CaLa2TiO6 (R-3) | SevenNet-0 (machine-learned potential) | energy of formation: -3.3 eV per atom
CoNiGe4 (R-3m), at 5 GPa | r2SCAN | lowest optical phonon at the zone centre (negative if imaginary): 80.01 cm⁻¹
ordered BaGa0.5Al0.5 (R3m) | HSE06+D3(BJ) | volume: 38 Å³ per atom
ZrAl (Cmcm), in the ZrSi lattice | HSE06 (remark: without LO-TO splitting) | top optical phonon: 479 cm⁻¹
ordered BeZn1.5Cd0.5SeTe2 (C2), -1% axial strain in the [100] direction | PBEsol | energy relative to the unstrained cell: 0.376 meV/atom | uniaxial stress, positive in tension: -0.479 GPa
KScHf2O6 (Imm2) | r2SCAN | mean electron mass: 1.62 electron masses
2H-BaNiO3 (P63/mmc), -1% axial strain in the [0001] direction | HSE06 | volume: 13 Å³ per atom [experiment: unstrained BaNiO3 (P63/mmc): volume 13.20 Å³/atom (diffraction)]
Cu2CdGeS2Se2 (Fmm2) | HSE06 | transverse speed of sound in a polycrystal: 2.301 km/s | elastic Debye temperature: 275.0 K
InSn3C3N (Pm) | TASK | calculated smallest direct gap: 1.161 eV
AlAsSiSe (P3m1), +1% axial strain in the [11-20] direction | HISS+SOC | calculated band gap: 1.8 eV
CsRbGeBr4 (I4mm), biaxial ε∥ = +2%, (110) plane | HSEsol | calculated smallest direct gap: 1.685 eV
CaTiO3 (R-3) | MS-B86bl | energy of formation: -3.0 eV per atom [experiment: CaTiO3 (Pnma): formation enthalpy -397.4 kcal/mol]
RuNiAl2 (Fm-3m) | PET-OMat-S (machine-learned potential) | volume: 13 Å³ per atom
ScZrTaO6 (P42nm), biaxial ε∥ = -1.2%, (001) plane | HSE06+BSE | binding energy of the lowest direct exciton: 0.429 eV | refractive index at 589 nm with excitons: 2.282
LiICl2 (P63/mmc) | HSE06 | calculated smallest direct gap: 2.038 eV | hole mass (harmonic mean over directions): 0.960 m_e
ordered In0.75Al0.25As0.5Sb0.5 (Pmm2), +3% axial strain in the [010] direction | evGW@r2SCAN | calculated smallest direct gap: 0.396 eV
Nb2V3Al (R-3m), biaxial ε∥ = +2.4%, (11-20) plane | r2SCAN | strain normal to the (11-20) plane: -2.508 %
TlPbGaBr6 (P3) | r2SCANh | volume: 32 Å³ per atom
ordered Hf0.5Zr0.5N (Pmma) | PET-OMAD-S (machine-learned potential) | energy of formation: -1.9 eV per atom
Ga4BAs5 (R3m) | r2SCAN | energy of formation: -0.3 eV per atom
InMnGaF6 (P312), -3% biaxial strain in the (0001) plane | r2SCAN+rVV10 | net moment: 0.6 μB per atom
ordered Cd0.25Hg0.75S0.25Se0.5Te0.25 (Cm) | PBEsol | transverse speed of sound in a polycrystal: 1.410 km/s | elastic Debye temperature: 153.9 K
RbPbIrH6 (P3m1), in the KPbIrH6 lattice | LDA | calculated band gap: 1.8 eV
ordered InSn0.5Ge0.5Te3 (P31m) | LDA | energy of formation: -0.2 eV per atom
ordered Mg0.2Zn0.8Se0.2Te0.8 (Imm2), +2.4% strain along [001], no Poisson relaxation | PBEsol | calculated band gap: 1.1 eV
Cd2AlNO2 (Cmc21) | PBEsol | bulk modulus: 131 GPa
ZrSnO4 (Cmmm), at 8 GPa | HSE06 | calculated band gap: 4.2 eV
AuAlS2 (R-3m) | MACE-MPA-0+D3(BJ) (machine-learned potential) | shear modulus (Hill average): 29.28 GPa | Young's modulus (Hill average): 78.73 GPa | elastic constant C11: 105.0 GPa | elastic constant C12: 46.39 GPa | elastic constant C13: 56.73 GPa | elastic constant C33: 320.1 GPa
ordered AlP0.75As0.25 (Pmm2) | HSE06 | calculated smallest direct gap: 2.160 eV | shear modulus (Hill average): 49.82 GPa | Young's modulus (Hill average): 125.4 GPa | Poisson's ratio (Hill average): 0.259 | Vickers hardness (empirical estimate): 7.523 GPa | longitudinal speed of sound in a polycrystal: 7.501 km/s
La6Pb3O2 (I4/mmm) | MACE-MPA-0 (machine-learned potential) | bulk modulus: 48 GPa
Sr2ScSbO6 (R-3) | N12 | mean electron mass: 0.64 electron masses
Be2GeTiP4 (I-4) | HSE06 | volume: 18 Å³ per atom